* tetragonal calcium thioaluminate [I422]: HSE06 hybrid DFT theoretical smallest direct gap 4.802 eV; vs measured: CaAl2S4 (Fddd): band gap 4.63 eV (single crystal, 300 K, optical energy gap)
* baddeleyite-type NbNO [P21/c]: WC theoretical smallest direct gap 1.714 eV; vs measured: NbNO (P21/c): band gap 2.1 eV (film)
* orthorhombic Al1 B2 Ga2 N5 [Imm2], at 2 GPa: r2SCAN+rVV10 theoretical smallest direct gap 3.425 eV
* orthorhombic scandium orthoaluminate [Pmn21], fixed GaAlO3 cell: DD-PBE0 theoretical smallest direct gap 6.691 eV